Simulation summary

According to HSE06 with spin-orbit coupling where it matters, averaged at 300 K, over all directions, BaCa₂Pb₄S₇ (barium calcium lead sulfide) (space group C2/m, No. 12) (carriers: holes) has a direction-averaged hole mass from HSE06 of 0.56 m₀.
Experiment gives MgNb2O6 (Pbcn) an optical gap of 4.2 eV (single crystal, 15 K, optical absorption edge). According to HSE06, MgNb₂O₆ (magnesium niobium oxide) (space group P3̄, No. 147) has a calculated E_g of 5.0 eV.
At the r2SCAN level, Sc₃Al₅O₁₂ (scandium aluminum oxide) (space group Ia3̄d, No. 230) shows a self-trapping energy of the electron polaron of 0.35 eV, a depth of the electron polaron state below the conduction band minimum of 1.08 eV and an E_CBM − E_level for an electron self-trapped on scandium of 1.08 eV.
According to r2SCAN, RhGe₂ (rhodium germanide) (space group Cmcm, No. 63) has a volume of 16 Å³/atom.
At the r²SCAN+rVV10 level, GeNCl (space group R3m, No. 160) shows a rigidity modulus of 33 GPa and a Young's modulus of 84 GPa.
Experimentally, MgO (Fm-3m) has a density of 3.6 g/cm³ (periclase, cubic) and a cohesive energy of 1013 kJ/mol (sum over several changes of state). According to r²SCAN+rVV10, MgO (magnesium oxide) has a density ρ of 3.63 g/cc, an energy above the lowest-energy combination of other phases of -1578 meV per atom and a crystal binding energy relative to isolated atoms of 5.36 eV per atom.
When SiO2 (P42/mnm) is measured, the optical gap is 8.75 eV (single crystal, 290 K, optical absorption threshold). At the r2SCAN level, pyrite-type SiO₂ (space group Pa3̄, No. 205) shows a calculated minimum direct band gap of 5.37 eV.
According to HSE06, GdAg₈Hg₁₅ZnB₇Se₃₂ (space group P4̄, No. 81) has a calculated E_g of 1.0 eV.
According to r2SCAN, the (202̄1) face of Mo₃AlB₈ (molybdenum aluminum boride) (space group P6/mmm, No. 191) has an electron work function of 4.6 eV.
According to HSEsol, Mg23SnTe18S6 (space group Amm2) has a heat of formation of -1.1 eV per atom.
At the r2SCAN level, a neutral vacancy on the oxygen sublattice (VO) in Ti₂GeO₆ (space group Pbcn, No. 60) (O-rich) shows a formation energy of 4.5 eV.
At the HSE06 level, TlGa₃N₄ (thallium gallium nitride) (space group I4̄2m, No. 121) shows a calculated E_g of 1.5 eV.
According to r2SCAN, MgZnSe₄ (magnesium zinc selenide) (space group P2₁/c, No. 14) has a bulk modulus B_0 of 60 GPa.
At the r2SCAN level, W3Ni4Pt2 (space group P21/m) shows a rigidity modulus of 103 GPa and a Young's modulus of 277 GPa.
At the r2SCAN level, Cs2Mg5B4N8 (space group C2/c) shows a volume of 17 Å³/atom.
At the r²SCAN+rVV10 level, Li₃NbS₄ (lithium niobium sulfide) (space group I4̄3m, No. 217) shows a rigidity modulus of 32 GPa and a Young's modulus of 79 GPa.
At the r2SCAN level, Ca₂Ni₇ intermetallic (space group R3̄m, No. 166) (elements: metals) shows a lowest antisite pair formation energy of 2.45 eV.
According to r²SCAN+U, Ca8Ni15O21(BO5)(O2)7 (space group P1) has a heat of formation of -1.4 eV per atom.
According to r²SCAN+rVV10, Bi5As11O23 (space group P1) has a calculated minimum direct band gap of 2.63 eV.
According to r2SCAN, Zr₅Pd₅Cu₂Au₈ intermetallic (space group P2/c, No. 13) has a volume of 17 Å³/atom.
At the r2SCAN level, YNiGe (yttrium nickel germanide) (space group P6₃/mmc, No. 194) shows a volume of 19 Å³/atom.
At the r²SCAN+rVV10 level, BiGaHf2Ti4O16 (space group P-1) shows a density ρ of 7.02 g/cc, an energy above the lowest-energy combination of other phases of 31 meV per atom and a crystal binding energy relative to isolated atoms of 6.51 eV per atom.
At the r²SCAN+rVV10 level, Cs₂SrF₄ (cesium strontium fluoride) (space group Cmce, No. 64) shows a volume of 23 Å³/atom.
According to r2SCAN, CaSb (space group P63/mmc) has a magnetization M of 0.0 Bohr magnetons per atom.
At the r2SCAN level, the (100) bilayer ruthenate Ca₃Ru₂O₇ surface (remark: on (100), O next to Ca, H to Ca and O) shows an activation barrier E_a for H₂O(ads) dissociation calculated with the r2SCAN functional of 0.07 eV and a r2SCAN transition-state energy for H₂O dissociation of -0.95 eV.
According to r²SCAN+rVV10, BiTa₆O₁₀(AsO₄)₅ (space group P1, No. 1) has a density ρ of 6.93 g/cc, an energy above the lowest-energy combination of other phases of 74 meV per atom and a crystal binding energy relative to isolated atoms of 5.82 eV per atom.
At the r²SCAN+rVV10 level, Ba₃IrO₆ (barium iridium oxide) (space group P2₁/c, No. 14) shows a volume of 17 Å³/atom.
According to r2SCAN, CaNiGe₂ (calcium nickel germanide) (space group Cmcm, No. 63) has a magnetization M of 0.0 Bohr magnetons per atom.
According to r2SCAN, Ti₆Hg₂O₃ (titanium mercury oxide) (space group P3̄m1, No. 164) has a density ρ of 8.16 g/cc, an energy above the lowest-energy combination of other phases of 87 meV per atom, a crystal binding energy relative to isolated atoms of 4.95 eV per atom and a D(E_F) of 0.44 per eV per atom.
At the G0W0@r²SCAN level, AlN (aluminum nitride) shows a calculated smallest direct gap from G0W0 with spin-orbit coupling of 6.37 eV and a calculated ΔE_g (direct minus fundamental, SOC-corrected G0W0) of 0.00 eV.
According to r2SCAN, the (11-20) surface of V9Mn8Fe2 (space group R-3m) has a surface energy γ of 2.3 J/m^2.
At the r2SCAN level, BaTeO₂F₄ (space group P1, No. 1) shows a rigidity modulus of 22 GPa and a Young's modulus of 56 GPa.